| compound | symmetry | experiment | functional | volume per atom [Å^3/atom] |
|---|---|---|---|---|
| Nb₃Au₂ | I4/mmm, #139 | volume = 17.34 Å³/atom (diffraction) | DFT (PBEsol) | 17.2 |
| orthorhombic PdSi | - | volume = 14.65 Å³/atom (diffraction) | DFT (LDA) | 14.3 |
| In₂Ga₂PAs₃ | Pmm2, #25 | - | DFT (PBEsol) | 24.6 |
| Ta₂MoWO₁₁ | R3m, #160 | - | PBE+D3(BJ) | 15.8 |
| GeBi₂Te₄ | R3̄m, #166 | volume = 29.61 Å³/atom (diffraction) | vdW-DF-C09 | 32.2 |
| Hf₄NbC₃N₂ | Imm2, #44 | - | DFT (PBEsol) | 11.6 |
| YScInN₃ | I4mm, #107 | - | PET-MAD-S 1.6+D3(BJ) (machine-learned potential) | 12.8 |
| ordered Sn₀.₅Ge₀.₅ | P3̄m1, #164 | - | PET-MAD-S 1.6 (machine-learned potential) | 29.5 |
| L10 PdAu | P4/mmm, #123 | - | DFT (PBEsol) | 15.7 |
| PtPdSi | Amm2, #38 | - | DFT (r2SCAN) | 14.4 |
| PdAuCuSn₂ | P3m1, #156 | - | DFT (r2SCAN) | 19.0 |
| Ba₂SnTiO₆ | P4/mmm, #123 | - | DFT (PBEsol) | 13.4 |
| K2FCl | Pma2 | - | PET-MAD-S 1.6 (machine-learned potential) | 26.8 |
| GeSiO4 | P21 | - | SevenNet-l3i5 (machine-learned potential) | 15.5 |
| ScGe2SbSe5 | P3m1 | - | rev-vdW-DF2 | 24.7 |
| MgCdSnGeO₆ | R3, #146 | - | DFT (PBEsol) | 11.4 |